DFT results

crystal, symmetry, system, measured, functional, remark, result
SnGeSSe, R3m, "(11-20) surface, 4.0 Å film", -, PBE0@PBE, -, valence band maximum below the vacuum level 5.58 eV
CsCl-type ruthenium monosilicide, -, "(110) surface plane, film 10.3 angstroms in thickness", -, GGA-PBEsol, -, E_vac − E_F 5.00 eV
PtNiGeSi, Pmc21, -, -, GGA-PBE, doubtful: it includes the strain energy of another functional's geometry, formation enthalpy -0.40 eV atom⁻¹
TiSn3S4Te2Se2, "Cm, #8", -, -, r²SCAN, -, DOS within ~0.4 eV of E_F 0.241 states/eV per atom
Sn3PbGe2Si2, "Fmm2, #42", -, -, r²SCAN+SOC, -, DOS within ~0.4 eV of E_F 0.102 states/eV per atom
AlAgCu2, "P2/m, #10", "substitutional gold on the silver site, 25% Au doping", -, GGA-PBE, -, DOS within ~0.4 eV of E_F 0.285 states/eV per atom
HfTiO4 (hafnium titanate), "Pmma, #51", -, -, PET-OMAD-S (machine-learned potential), -, volume per atom 12.6 Å³ per atom
TiNiCu, "I4mm, #107", "substitutional iron on the nickel site, 1 in every 9 substituted", -, PET-OMat-S (machine-learned potential), -, energy of substitution 0.74 eV
SrTiO2Se, "P4mm, #99", "neutral selenium vacancy, relative to the pure elements, supercell of 30 atoms", -, SevenNet-0 (machine-learned potential), -, E_f 2.27 eV
MgSnN2 (magnesium tin nitride), "P3m1, #156", "(11-20) surface plane, film 3.5 angstroms in thickness", -, GGA-PBE, -, EA 4.29 eV
Ge2SiC, "P3m1, #156", "(11-20) surface plane, film 8.8 angstroms in thickness", -, r²SCAN+rVV10, doubtful: the gap is so narrow that the bands may be crossed or inverted, calculated minimum direct energy gap 0.273 eV
L10 iron platinum, "P4/mmm, #123", "(110) surface plane, film 7.6 angstroms in thickness", -, LDA, -, calculated electronic band gap 0.00 eV
InAl2As2Sb, "Imm2, #44", "(010) surface plane, film 8.5 angstroms in thickness", -, PET-OMat-S+D3(BJ) (machine-learned potential), -, surface energy 0.75 J/m²
HfSeTe, P3m1, "sheet, 1 layer", -, PW91, -, DOS within ~0.2 eV of E_F 0.218 states/eV per atom
Be4CuZn, "F-43m, #216", -, -, GGA-PBE, -, DOS within ~0.4 eV of E_F 0.153 states/eV per atom
NaCl (sodium chloride), -, "(110) surface plane, film 7.9 angstroms in thickness", bulk NaCl (Fm-3m): band gap 8.97 eV, PBE+D3, -, calculated minimum direct energy gap 4.300 eV
InAu2BiSb2, "R3m, #160", -, -, GGA-PBE, -, DOS within ~0.4 eV of E_F 0.424 states/eV per atom
BiSb5Te9, Cm, "sheet, 1 layer", -, r²SCAN+D3(BJ), -, avg. NN distance r_NN 3.023 angstrom; out-of-plane distance between the outermost atoms 7.457 angstrom; a 4.276 angstrom; lattice parameter b 22.27 angstrom
Ga3Al3P5As, "P1, #1", -, -, HSEsol, -, calculated largest eigenvalue gap in the neighborhood of the Fermi level 2.152 eV; calculated energy gap between occupied and unoccupied states 2.152 eV
Mg3HgSTe3, "P3m1, #156", "(11-20) surface plane, film 6.7 angstroms in thickness", -, GGA-PBEsol, -, valence band maximum below the vacuum level 5.50 eV
SnSi3C4, "P-43m, #215", "neutral tin vacancy, simulation box of 64 atoms", -, LDA, -, calculated energy gap between occupied and unoccupied states 0.000 eV
RuIrSi2, "P4/mmm, #123", -, -, PET-OMAD-S (machine-learned potential), without LO-TO splitting, maximum zone-center phonon frequency (no LO-TO splitting) 426 cm-1
pyrite-type SnO2, Pa-3, "Cr substituting for Sn, 1 in 8", "undoped SnO2 (rutile, P42/mnm): band gap 3.8 eV (powder, UV-vis-NIR diffuse reflectance)", optB88-vdW, doubtful, calculated largest eigenvalue gap in the neighborhood of the Fermi level 0.311 eV
Sn2Si3, "R3m, #160", -, -, GGA-PBEsol, -, a 4.162 angstrom; lattice parameter c 50.95 angstrom